Computed values

1. Ge5Si3 [P3m1], +3% biaxial strain in the (0001) plane, other dimensions held: Tersoff (force field) E_strained − E_unstrained 23.83 meV/atom, avg. in-plane stress (+ = tension) 5.548 GPa
2. Nb2WCN2 [Cm, #8]: vdW-DF-cx theoretical band gap 0.00 eV
3. InGaSSe, 2D slab, in-plane ε_xx = ε_yy = +1%: PBE0@PBE (remark: doubtful) ionization energy 6.79 eV
4. KCrO2F [P21/m, #11]: PBE+U largest local spin magnetic moment μ_spin 2.180 μB
5. CoPt2Cu [R3m]: PET-OMat-S (machine-learned potential) (remark: without LO-TO splitting) highest optical phonon frequency at Γ 262 cm⁻¹
6. TlO4Cl [F-43m, #216], biaxially strained by -1.5% in the (001) plane: PET-OMAD-S (machine-learned potential) E_strained − E_unstrained 0.685 meV/atom, avg. in-plane stress (+ = tension) -0.414 GPa
7. SnGe9Si6 [P3m1, #156], uniaxially strained by +1% along [0001], zero transverse strain: PET-MAD-S 1.6 (machine-learned potential) E_strained − E_unstrained 1.209 meV/atom, axial stress under uniaxial loading (tensile positive) 1.594 GPa
8. Mn2FeNi9 [Cmmm], -1% biaxial strain in the (001) plane: MEAM (force field) mean atomic volume 11.2 Å^3/atom
9. Ir3Pb2Se2 [R-3m]: r2SCAN (remark: doubtful) mean atomic volume 20.6 Å^3/atom
10. Zn2SeTe [P3m1], +0.75% biaxial strain in the (11-20) plane: Stillinger-Weber (force field) E_strained − E_unstrained 1.113 meV/atom, avg. in-plane stress (+ = tension) 0.930 GPa
11. Sn5Si3 [Cm, #8], shear strain of +1.5% between the [010] and [001] directions: r2SCAN ⟨d_NN⟩ 2.629 angstrom, minimum distance from Si to its nearest neighbors 2.587 angstrom, maximum first-shell Si–neighbour separation r_max 2.668 angstrom
12. Sc2InGa2N5 [R-3m, #166], using the Sc2InAl2N5 cell parameters: LAK (remark: doubtful) directionally averaged hole effective mass (harmonic mean) 0.504 mₑ
13. Rb4HgP2 [R-3m, #166]: PET-OMAD-S (machine-learned potential) B_0 16 GPa
14. w-indium(III) nitride, biaxially strained by -1% in the (10-10) plane: GFN1-xTB (tight binding) lowest zone-center optical phonon frequency (negative if imaginary) 66.87 cm⁻¹
15. α-stannous oxide [P4/nmm, #129]: PBE+D3(BJ) mean atomic volume 17.5 Å^3/atom; vs lab value: volume 18.13 Å³/atom (296 K, diffraction)
16. Mg3Y2As4 [P-43m], +1.5% biaxial strain in the (001) plane: MACE-MPA-0 (machine-learned potential) E_strained − E_unstrained 3.251 meV/atom, avg. in-plane stress (+ = tension) 1.174 GPa
17. Hf3Zr2N5 [Immm]: PBEsol unit cell dimension a 3.189 angstrom, length of lattice vector b 4.514 angstrom, c lattice constant 16.00 angstrom, mass per unit volume 11.36 g/cm3, ⟨d_NN⟩ 2.235 angstrom
18. Be2Si [Fm-3m, #225], under biaxial strain of +1% in the (001) plane, other dimensions fixed: LDA average DOS within approximately ±0.2 eV of the Fermi level 0.135 states/eV per atom, E_strained − E_unstrained 1.649 meV/atom, avg. in-plane stress (+ = tension) 2.158 GPa
19. In4SbAs3 [P-43m, #215]: PBE+D3 mean atomic volume 30.8 Å^3/atom
20. ZnSnN2 (zinc tin nitride) [Ima2, #46]: revPBE+D3(BJ) (remark: doubtful) average DOS within approximately ±0.2 eV of the Fermi level 0.031 states/eV per atom
21. LaPbP [P-6m2, #187]: MACE-MPA-0 (machine-learned potential) mean atomic volume 26.7 Å^3/atom
22. BaTaSbO6 [F-43m, #216]: PBE mean atomic volume 14.3 Å^3/atom
23. GeTe (germanium monotelluride), 2D slab: PBEsol conduction band minimum below the vacuum level 3.47 eV
24. InTaSe4 [P2/m, #10]: PBE+D3(BJ) mean atomic volume 24.1 Å^3/atom
25. NaLi3Fe4O8 [P-1, #2]: PBE+U largest local spin magnetic moment μ_spin 4.270 μB
26. orthorhombic calcium bromide, biaxially strained by -2.4% in the (100) plane: PBEsol theoretical direct gap E_g,dir 4.386 eV
27. Al2TaNbS8 [C2], +1.5% biaxial strain in the (001) plane: PBEsol maximum first-shell Nb–neighbour separation r_max 2.281 angstrom, lattice strain perpendicular to the (001) planes -0.921 %
28. Zr3Hf3N8 [Imm2, #44]: r2SCAN mean atomic volume 13.4 Å^3/atom
29. B2NP [R3m, #160], uniaxially strained by +2.4% along [0001], zero transverse strain: PBEsol E_strained − E_unstrained 8.970 meV/atom, axial stress under uniaxial loading (tensile positive) 13.67 GPa
30. TiGeSi [F222, #22], uniaxially strained by +3% along [001], zero transverse strain: PBE average DOS within approximately ±0.2 eV of the Fermi level 0.408 states/eV per atom, axial stress under uniaxial loading (tensile positive) 9.388 GPa
31. SnS2 (tin(IV) sulfide) [P63/mmc, #194]: PBE+D3(BJ) (remark: doubtful) mean atomic volume 21.9 Å^3/atom
32. Ta6NbC7 [R-3m, #166]: PET-MAD-S 1.6 (machine-learned potential) mean atomic volume 11.1 Å^3/atom